Calculations on CdMg3O4 (R-3m) with PBEsol yield a calculated minimum direct band gap of 2.365 eV.

With DD-r²SCANH, we obtain for Li4UO5 (I4/m) a calculated minimum direct band gap of 5.073 eV.

Calculations on C3H6MoN2O6 (P21/m) with GW (G₀W₀@r²SCAN) yield a calculated minimum direct band gap of 5.537 eV.

With rev-vdW-DF2, we obtain for Bi3InTe6 (R3m) (remark: doubtful: the gap is so narrow that the bands may be crossed or inverted) a calculated minimum direct band gap of 0.403 eV.

With PBEsol, we obtain for BaAgTeF (P4/nmm) (on the lattice of EuAgTeF) a calculated minimum direct band gap of 1.571 eV.

With HSE06, we obtain for SiGe4C3 (I-42m) (+3% biaxial strain in the (100) plane) a calculated minimum direct band gap of 0.920 eV, a strain energy per atom of 21.83 meV per atom and an average in-plane normal stress (+ tensile, − compressive) of 8.043 GPa.

In the lab, unstrained In2S3 (β, I41/amd) shows a smallest direct gap of 2.0 eV (300 K, optical). With HSE06, we obtain for corundum-type indium sulfide (+1.5% uniaxial strain along [0001]) a calculated minimum direct band gap of 1.633 eV, a hole eff. mass (directional harmonic avg.) of 0.647 m₀, a strain energy per atom of 1.377 meV per atom and a σ_uniaxial (tensile > 0) of 1.390 GPa.

Experimentally, Sn3SSe5 (alloy, P-3m1) has an optical gap of 1.41 eV (300 K, piezoreflectance). Calculations on Sn3SSe5 (Cm) with HSE06+D3(BJ) yield a calculated minimum direct band gap of 1.377 eV.

With HSE06, we obtain for LiSeO4 (P-1) a calculated minimum direct band gap of 5.133 eV.

Experiment gives unstrained Mg2SiO4 (forsterite, Pnma) a band gap of 8.8 eV (298 K, approximate value). Calculations on Mg2SiO4 (P-3m1) (-0.8% biaxial strain in the (0001) plane) with HSE06 yield a calculated minimum direct band gap of 6.753 eV, a hole eff. mass (directional harmonic avg.) of 3.478 m₀, a strain energy per atom of 1.179 meV per atom and an average in-plane normal stress (+ tensile, − compressive) of -2.023 GPa.

With HSE06+D3, we obtain for C14H6Mn2O6 (P-1) (at 3 GPa) a calculated minimum direct band gap of 3.958 eV.

With PBEsol, we obtain for Cu2GaAlO4 (P-3m1) a calculated minimum direct band gap of 2.168 eV.

Calculations on TaAs2PO10 (Fmmm) (at 8 GPa) with HSE06@PBE yield a calculated minimum direct band gap of 3.170 eV.

With HSE06, we obtain for Ca2HfTiO6 (I4/m) (+2.4% uniaxial strain along [100]) a calculated minimum direct band gap of 4.490 eV, a strain energy per atom of 4.547 meV per atom and a σ_uniaxial (tensile > 0) of 5.324 GPa.

Calculations on Nb2Re2S7Te (Pm) with HSE06+D3(BJ) yield a calculated minimum direct band gap of 1.677 eV.

With HSE06, we obtain for AgAuSrO2 (C2/c) a calculated minimum direct band gap of 2.764 eV.

With HSE12, we obtain for BaGeAs2O8 (C2/m) (+1.6% biaxial strain in the (001) plane) a calculated minimum direct band gap of 5.497 eV and a median energy of optical excitations of 12.73 eV.

Calculations on Ca2PtO4 (Cmmm) with r2SCAN yield a calculated minimum direct band gap of 1.913 eV.

Calculations on C16H4Cl4N4 (P-1) (+0.5% biaxial strain in the (001) plane) with r²SCAN+D3(BJ) yield a calculated minimum direct band gap of 1.753 eV.

With HSE06, we obtain for KLiZn3O4 (Cm) (+1% biaxial strain in the (001) plane) a calculated minimum direct band gap of 3.326 eV.

With HSEsol, we obtain for C2HgN2Se2 (P21/c) (-3% uniaxial strain along [010], other dimensions held) a calculated minimum direct band gap of 3.269 eV.

In the lab, unstrained SnS2 (P-3m1) shows a smallest direct gap of 2.88 eV (optical measurement). With B1WC, we obtain for SnS2 (R-3m) (+2.4% uniaxial strain along [1-100], other dimensions held) a calculated minimum direct band gap of 2.358 eV.

Calculations on Al7P4As3 (R3m) with HSE06 yield a calculated minimum direct band gap of 2.940 eV.

Calculations on silver cyanide (R3m) with TASK yield a calculated minimum direct band gap of 4.410 eV.